Computed values

When Al3B2As5 in Imm2 (-1.5% biaxial strain in the (100) plane) is calculated with HSE06, the calculated Eg (direct) is 1.434 eV, the E_strain is 6.292 meV per atom and the average in-plane normal stress (+ tensile, − compressive) is -3.622 GPa. When Na2In3Br5 in C2/m is calculated with WC (remark: doubtful: it includes the strain energy of another functional's geometry), the heat of formation is -1.06 eV per atom. When wurtzite boron monoarsenide in P63mc is calculated with PBEsol, the cell volume per atom is 13.6 Å³/atom. When BAs (F-43m) is measured, the volume is 13.63 Å³/atom (diffraction). We ran SOGGA11 on CdAgCu in I4mm and found that its electronic density of states near the Fermi level (within about 0.2 eV) is 0.296 states/eV per atom and its average band velocity magnitude at EF is 11.81 10⁵ m/s. We ran r2SCAN+SOC on ScPdAu in I4mm and found that its cell volume per atom is 17.5 Å³/atom. We ran HSE06 on Zr2Pt2GeSi in R3m and found that its calculated Eg (direct) is 2.126 eV. We ran r2SCAN on gallium monosulfide (GaS) in Pnnm (+2% uniaxial strain along [100], other dimensions held) and found that its average nearest-neighbor distance is 2.320 Å, its shortest S nearest-neighbour distance is 2.320 Å and its longest S bond length in the first coordination shell is 2.346 Å. When PdInAu2Sn2 in R3m is calculated with mBEEF, the electronic density of states near the Fermi level (within about 0.2 eV) is 0.382 states/eV per atom. When Hf2N2AtBr in C2/c is calculated with optB86b-vdW (remark: doubtful: it includes the strain energy of another functional's geometry), the heat of formation is -1.74 eV per atom. When Cd2HgZnTe4 in Amm2 is calculated with PBEsol (remark: without LO-TO splitting), the highest phonon wavenumber at q = 0 (without LO–TO splitting) is 164 cm-1. When B3 beryllium monosulfide (-3% biaxial strain in the (001) plane) is calculated with MS-PBEl, the E_strain is 15.82 meV per atom and the average in-plane normal stress (+ tensile, − compressive) is -5.946 GPa. When Cu2GaAlO4 in Pmma is calculated with SG4, the cell volume per atom is 10.4 Å³/atom. We ran r2SCAN+rVV10 on Zr3Se5Te in P3m1 and found that its electronic density of states near the Fermi level (within about 0.2 eV) is 0.150 states/eV per atom. We ran PBEsol on MgGa2S4 in Cmcm and found that its B0 is 86 GPa. We ran r2SCAN+D3(BJ) on LaOH in R-3m (on the lattice of AcOH) and found that its εs is 19.2. When potassium fluoroselenite (KSeO2F) in P21/m is calculated with SevenNet-0 (machine-learned potential) (remark: without LO-TO splitting), the highest phonon wavenumber at q = 0 (without LO–TO splitting) is 853 cm-1.